Computed values

| Compound | Space group | Case | Functional | Volume [Å³ per atom] | expt. |
|---|---|---|---|---|---|
| LaYFe2CSi2 | Cm | -2.4% uniaxial strain along [010] | DFT (PBEsol) | 15.9 | - |
| AlSBr | R3m | - | PET-OMAD-S+D3(BJ) (machine-learned potential) | 23.2 | - |
| ordered ZnSe0.5Te0.5 | R3m | R3m-ordered, unlike-pair fraction 38% | Stillinger-Weber (force field) | 25.6 | - |
| PtSiCSn | Pmm2 | - | DFT (r2SCAN) | 17.2 | - |
| ordered CuI0.75Cl0.25 | P-43m | -1% equibiaxial strain in (001) | PET-OMAD-S+D3(BJ) (machine-learned potential) | 23.3 | - |
| TiAgGe2 | P4/nmm | - | DFT (r2SCAN) | 16.6 | - |
| Ga4SnSb2Te | Fmm2 | +1.6% equibiaxial strain in (001) | DFT (r2SCAN) | 29.9 | - |
| RbZnCdBO3Cl2 | R3 | 0.5 GPa | DFT (r2SCAN) | 23.0 | - |
| VMo4Sn | Cmmm | 1.5 GPa | DFT (PBEsol) | 15.5 | - |
| C4H4Cl2HgN2 | C2/c | - | DFT-LDA | 12.0 | - |
| titanium diselenide (TiSe2) | P42/mnm | - | MACE-MPA-0 (machine-learned potential) | 23.4 | TiSe2 (P-3m1): volume = 21.80 Å³/atom (diffraction) |
| Sc2GeSe4 | P1 | P1-ordered, unlike-pair fraction 61% | hybrid DFT (HSE06) | 24.3 | - |
| SnGe4Si7 | P3m1 | +1.5% equibiaxial strain in (0001) | DFT (r2SCAN) | 22.5 | - |
| BaYAgTe3 | Cmcm | - | BLYP | 35.4 | volume = 31.42 Å³/atom (diffraction) |
| LuY2Fe9 | R-3m | - | DFT (PBEsol) | 14.0 | - |
| C16H11N3 | P-1 | - | r2SCAN+D3(BJ) | 9.5 | volume = 9.89 Å³/atom (293 K, diffraction) |